Computed values

According to r²SCAN, CuYGeS4 [I-4] (remark: doubtful: it relaxed to a cell whose proportions differ from the given one's by over 8%) has a volume of 22.5 Å³ per atom.
According to HSE06, tetragonal SrNiGe3 [No. 107] has a volume of 18.9 Å³ per atom.
According to OFR2, cubic Ni3Al (trinickel aluminide) [No. 225] has a volume of 10.9 Å³ per atom.
At the HSE06 level, rhombohedral CsNa2As [No. 166] shows a volume of 34.6 Å³ per atom.
At the PET-OMAD-S (machine-learned potential) level, tetragonal CaScSb [No. 139] shows a volume of 26.4 Å³ per atom.
At the HSE06 level, orthorhombic LaNi4Ge [No. 65] shows a volume of 14.5 Å³ per atom.
According to optB88-vdW, rhombohedral tungsten disulfide (uniaxial [1-100] strain of -1.6%) has a volume of 18.1 Å³ per atom. Experimentally, unstrained WS2 (R3m) has a volume of 17.74 Å³/atom (diffraction).
At the PBEsol level, cubic Li3As (lithium arsenide) [No. 225] shows a volume of 14.0 Å³ per atom. Experiment gives Li3As (P63/mmc) a volume of 16.27 Å³/atom (diffraction).